Calculated properties

formula; space group; case; theory; result; expt.
TlBiHfTiO6; R3m; -; DFT (r2SCAN); "crystallographic density Dx 8.79 g/cm^3; energy relative to competing phases 86 meV atom⁻¹; energy of cohesion 5.76 eV per atom"; -
monoclinic Li₂ScAlS₄; C2; -; DFT (r2SCAN); "crystallographic density Dx 2.54 g/cm^3; energy relative to competing phases 110 meV atom⁻¹; energy of cohesion 4.46 eV per atom"; -
cubic Sc₂O₃; Ia3̄; -; DFT (r2SCAN); "crystallographic density Dx 3.85 g/cm^3; energy relative to competing phases -898 meV atom⁻¹; energy of cohesion 7.17 eV per atom"; density 3.864 g/cm³ (body-centred cubic), cohesive energy 7.03 eV per atom (with the zero-point motion left in, extrapolated to 0 K, from enthalpies of formation and atomisation)
GaAlGe2Si4Te2; R-3m; -; r2SCAN+rVV10; "crystallographic density Dx 4.13 g/cm^3; energy relative to competing phases 16 meV atom⁻¹; energy of cohesion 4.08 eV per atom"; -
monoclinic Ni₁₁V₂O₁₆; Cm; -; r2SCAN+U; "crystallographic density Dx 5.87 g/cm^3; energy relative to competing phases 61 meV atom⁻¹"; -
monoclinic MoSb₂; C2/m; -; r2SCAN+rVV10; "crystallographic density Dx 8.85 g/cm^3; energy of cohesion 3.88 eV per atom; N(EF) 0.311 per eV per atom"; -
rhombohedral AgRhS₂; R3m; -; r2SCAN+rVV10; "crystallographic density Dx 6.37 g/cm^3; energy relative to competing phases 27 meV atom⁻¹; energy of cohesion 4.21 eV per atom"; -
cubic Zn₈TeSe₇; F4̄3m; -; DFT (r2SCAN); "crystallographic density Dx 5.33 g/cm^3; energy relative to competing phases 13 meV atom⁻¹; energy of cohesion 2.79 eV per atom"; -
monoclinic La₃Mg₂TaO₉; P2₁/c; -; DFT (r2SCAN); "crystallographic density Dx 6.89 g/cm^3; energy relative to competing phases -1 meV atom⁻¹; energy of cohesion 6.72 eV per atom"; -
monoclinic Ba(BrO₃)₂·H₂O; Cc; -; r2SCAN+rVV10; "crystallographic density Dx 4.07 g/cm^3; energy relative to competing phases 80 meV atom⁻¹; energy of cohesion 3.36 eV per atom"; Ba(BrO3)2(H2O) (phase not stated): density 3.99 g/cm³ (291 K, monoclinic)
YIn2N3; Cmc21; -; DFT (r2SCAN); "crystallographic density Dx 6.10 g/cm^3; energy relative to competing phases 84 meV atom⁻¹; energy of cohesion 4.51 eV per atom"; -
rhombohedral Sc₃BN; R3̄m; -; DFT (PBEsol); "crystallographic density Dx 3.60 g/cm^3; energy relative to competing phases 22 meV atom⁻¹; N(EF) 0.71 per eV per atom"; -
Pd3Pt2GaI2; I-4m2; -; DFT (r2SCAN); "crystallographic density Dx 10.22 g/cm^3; energy relative to competing phases 96 meV atom⁻¹; energy of cohesion 3.89 eV per atom; N(EF) 0.39 per eV per atom"; -
monoclinic Mo₄Te₅Se₃; Pm; -; r2SCAN+rVV10; "crystallographic density Dx 7.25 g/cm^3; energy relative to competing phases 85 meV atom⁻¹; energy of cohesion 4.11 eV per atom; N(EF) 0.16 per eV per atom"; -
gamma-BiB3O6; P21/c; -; DFT (r2SCAN); "crystallographic density Dx 5.82 g/cm^3; energy relative to competing phases 118 meV atom⁻¹; energy of cohesion 5.98 eV per atom"; BiB3O6 (C2): density 4.9 g/cm³
tetragonal Ag₆GeO₄(SO₄); I4₁/amd; -; DFT (r2SCAN); "crystallographic density Dx 6.55 g/cm^3; energy relative to competing phases -15 meV atom⁻¹; energy of cohesion 3.78 eV per atom; N(EF) 0.02 per eV per atom"; -
Rb3AgAu3; Imm2; -; r2SCAN+rVV10; "crystallographic density Dx 6.88 g/cm^3; energy relative to competing phases 67 meV atom⁻¹; energy of cohesion 2.58 eV per atom; N(EF) 0.17 per eV per atom"; -
triclinic Li₃CaSbO₅; P1̄; -; DFT (r2SCAN); "crystallographic density Dx 4.11 g/cm^3; energy of cohesion 4.60 eV per atom"; -
orthorhombic Ba₃GaS₄Cl; Pnma; -; DFT (r2SCAN); "crystallographic density Dx 4.26 g/cm^3; energy relative to competing phases -33 meV atom⁻¹; energy of cohesion 4.60 eV per atom"; -
cubic NF₃; I4̄3d; -; r2SCAN+rVV10; "crystallographic density Dx 2.09 g/cm^3; energy relative to competing phases 9 meV atom⁻¹; energy of cohesion 2.43 eV per atom"; -
L-SbOF; Pnma; -; r2SCAN+D4; crystallographic density Dx 5.30 g/cm^3; -
D019 Ti₃In; -; -; DFT (r2SCAN); "crystallographic density Dx 5.97 g/cm^3; energy relative to competing phases 20 meV atom⁻¹; energy of cohesion 4.29 eV per atom; N(EF) 0.68 per eV per atom"; -
tetragonal Sr₂Hf₂Ta₃Fe₄Sb₅S₂; I4̄m2; -; DFT (r2SCAN); "crystallographic density Dx 8.91 g/cm^3; energy of cohesion 5.02 eV per atom; N(EF) 0.058 per eV per atom"; -
orthorhombic BaSb₂Te₆Se₄; C222₁; non-spin-polarized; DFT (r2SCAN); "crystallographic density Dx 5.03 g/cm^3; energy of cohesion 2.69 eV per atom"; -
monoclinic KAlV₃O₈; Cm; -; r2SCAN+U; "crystallographic density Dx 4.09 g/cm^3; energy relative to competing phases 24 meV atom⁻¹"; -
monoclinic BaCa₂Cd₄Zn₂P₆; C2/m; -; DFT (r2SCAN); "crystallographic density Dx 4.84 g/cm^3; energy relative to competing phases 44 meV atom⁻¹; energy of cohesion 2.99 eV per atom"; -
Hf2Nb; P-3m1; -; DFT (r2SCAN); "crystallographic density Dx 12.07 g/cm^3; energy relative to competing phases 121 meV atom⁻¹; energy of cohesion 6.26 eV per atom; N(EF) 1.48 per eV per atom"; -
orthorhombic CsPdTe; Pnma; -; DFT (r2SCAN); "crystallographic density Dx 5.50 g/cm^3; energy of cohesion 3.17 eV per atom; N(EF) 0.263 per eV per atom"; -
cubic Hf₃TiNi₄Ge₄; P4̄3m; -; DFT (r2SCAN); "crystallographic density Dx 9.57 g/cm^3; energy relative to competing phases 8 meV atom⁻¹; energy of cohesion 5.61 eV per atom"; -
orthorhombic LiAl; Pmma; -; DFT (r2SCAN); "crystallographic density Dx 1.75 g/cm^3; energy relative to competing phases 51 meV atom⁻¹; energy of cohesion 2.73 eV per atom; N(EF) 0.19 per eV per atom"; LiAl (δ, cubic, Fd-3m): density 1.725 g/cm³
cubic LiMn₃Te₄; Pm3̄m; -; DFT (r2SCAN); "crystallographic density Dx 5.85 g/cm^3; energy relative to competing phases 88 meV atom⁻¹; energy of cohesion 3.13 eV per atom; N(EF) 0.22 per eV per atom"; -
rhombohedral Pr₃HfAs₂F₇; R3m; -; DFT (r2SCAN); "crystallographic density Dx 7.02 g/cm^3; energy relative to competing phases 29 meV atom⁻¹"; -